Calculated properties

Q: What does GGA-PBE give for the (001) surface of rock-salt NbC (Fm-3m) (4.5 Å film)?
A: The density of states within about 0.2 eV of the Fermi level is 0.365 states/eV per atom.

Q: What does PBE+D3(BJ) give for an isolated sheet of MoSeTe (R3m) (4L) (remark: doubtful)?
A: The work function is 5.31 eV.

Q: What does PBE+D3(BJ) give for the (11-20) facet of ordered Na0.5Li0.5Cl (R-3m) (9.4 Å thick layer) (remark: doubtful: it includes the strain energy of another functional's geometry)?
A: The surface energy is 0.51 J/m².

Q: What does DFT-LDA give for a sheet of Pt2SSe3 (Pm) (2 layers)?
A: The calculated smallest direct gap is 0.931 eV.

Task: estimate the HSE06@PBE result for the (0001) surface of SrCd2P2 (P-3m1) (22.0 Å film).
Answer: ionization energy 4.63 eV

Task: estimate the GGA-PBEsol result for a neutral As-on-Ga antisite defect (As_Ga) (next to 3 As and 1 P) in InGa3P3As (P3m1) (32-site supercell).
Answer: mean outward shift of the defect site's first shell of neighbours 0.096 Å and largest shift of a host atom 0.142 Å

Q: What does DFT-LDA give for Y2AlGaO6 (R3) (remark: doubtful: it includes the strain energy of another functional's geometry)?
A: The formation energy is -3.45 eV per atom.

Q: What does r2SCAN+rVV10 give for Fe2Co2PdPtNi2 (R3m) (remark: doubtful: it includes the strain energy of another functional's geometry)?
A: The formation energy is 0.04 eV per atom.

Q: What does GGA-PBEsol give for a substitutional Ge impurity at the P site (Ge_P) in ordered AlP0.5As0.5 (P-4m2) (site fraction 1/8)?
A: The substitution energy is 2.18 eV.

When CdO (Fm-3m) is measured, the bulk modulus is 150 GPa (powder, high-pressure X-ray diffraction).
Task: estimate the rSCAN result for monteponite (cadmium monoxide).
Answer: bulk modulus 150 GPa

Task: estimate the HSE06@PBE result for an isolated sheet of ordered W0.5Mo0.5Se2 (C2/m) (1 ML).
Answer: ionization energy 5.32 eV

Task: estimate the PBEsol+D3 result for a substitutional Cu impurity at the Cd site (Cu_Cd) in ordered Mg0.75Cd0.25S (R3m) ((111)-oriented, in-plane biaxial strain of -1.5%, 1 of 4 sites doped).
Answer: largest spin moment on one atom 0.357 μB

Task: estimate the r²SCAN result for the (11-20) facet of lithium gallium ditelluride (R3m) (6.6 Å thick layer).
Answer: electron affinity 4.31 eV

Task: estimate the r²SCAN result for a neutral Ni-on-Co antisite defect (Ni_Co) in HfCoNiSi2 (I-4m2) (25-site supercell).
Answer: density of states within about 0.4 eV of the Fermi level 0.414 states/eV per atom, spin polarisation near the Fermi level -4.33 %, net spin moment of the cell 5.414 μB and largest spin moment on one atom 0.960 μB

Task: estimate the GGA-PBEsol result for N substituting for O in siderite (FeCO3) (R-3c) (4.17% N) (remark: doubtful).
Answer: density of states within about 0.4 eV of the Fermi level 0.585 states/eV per atom and spin polarisation near the Fermi level -97.22 %

Q: What does r²SCAN give for a substitutional Pb impurity at the In site (Pb_In) (site 2 of 3) in InAlPAs (Pm) (site fraction 1/6)?
A: The calculated widest gap near the Fermi level is 0.351 eV and the calculated gap between filled and empty levels is 0.000 eV.

Q: What does HSE06@PBE give for Hg2Zr2P3Cl3 (C2/m)?
A: The calculated band gap is 0.72 eV.

Q: What does HSE give for the (11-20) facet of Zn2AsBr (R3m) (4.0 Å thick layer)?
A: The calculated smallest direct gap is 3.618 eV.

Task: estimate the GGA-PBEsol result for the (100) facet of NaMnSb (P4/nmm) (10.8 Å thick layer) (remark: not the ground state).
Answer: surface energy 0.64 J/m²

Task: estimate the GGA-PBEsol result for ordered Ga1.5Al0.5S3 (R3).
Answer: calculated widest gap near the Fermi level 1.043 eV and calculated gap between filled and empty levels 1.043 eV

Task: estimate the GGA-PBEsol result for the (11-20) facet of In3As2Sb (P3m1) (8.8 Å thick layer).
Answer: surface energy 0.45 J/m²

Task: estimate the rVV10 result for ordered Sn0.25Ge0.75I2 (R-3m).
Answer: bulk modulus 19 GPa

Q: What does revPBE give for the (111) facet of B32 LiZn (7.1 Å thick layer)?
A: The calculated band gap is 0.00 eV.

Task: estimate the PBE+D3(BJ) result for ordered Mg0.5Zn0.5Cl2 (C2/m) (remark: without LO-TO splitting).
Answer: highest zone-center phonon 326 cm⁻¹

Task: estimate the rev-vdW-DF2 result for the (110) facet of ordered Sn0.5Si0.5C (I-42d) (6.7 Å thick layer) (remark: doubtful: it includes the strain energy of another functional's geometry).
Answer: surface energy 2.51 J/m²

Task: estimate the DFT-LDA result for H16AsP3F4 (Cm) (remark: doubtful: it includes the strain energy of another functional's geometry).
Answer: energy of mixing from H4PF and H4AsF in the P63mc structure 0.275 meV/atom

Task: estimate the HSEsol result for cristobalite-type boron orthophosphate (I-4).
Answer: calculated widest gap near the Fermi level 9.149 eV and calculated gap between filled and empty levels 9.149 eV

When undoped TlBiS2 (R-3m) is measured, the band gap is 0.4 eV.
Task: estimate the GGA-PBEsol result for the neutral Tl vacancy (V_Tl) in thallium bismuth disulfide (R-3m) (28-site supercell).
Answer: calculated widest gap near the Fermi level 0.376 eV and calculated gap between filled and empty levels 0.000 eV

Q: What does MEAM (force field) give for Fe2Ni (P-3m1)?
A: The volume is 11.6 Å³ per atom.

Q: What does PBE+D3(BJ) give for an isolated sheet of ZrMoS4 (Pmmn) (2L)?
A: The mean distance to the nearest neighbour is 2.446 Å, the height between the outermost atoms is 9.156 Å and the mean spacing of the layers is 5.950 Å.

Q: What does GGA-PBEsol give for the neutral Sb vacancy (V_Sb) in PbSb2O6-type strontium metaantimonate (27-site supercell)?
A: The net spin moment of the cell is 5 μB and the largest spin moment on one atom is 0.576 μB.

Task: estimate the GGA-PBE result for the (110) facet of fct PtFe (3.8 Å thick layer).
Answer: work function 4.82 eV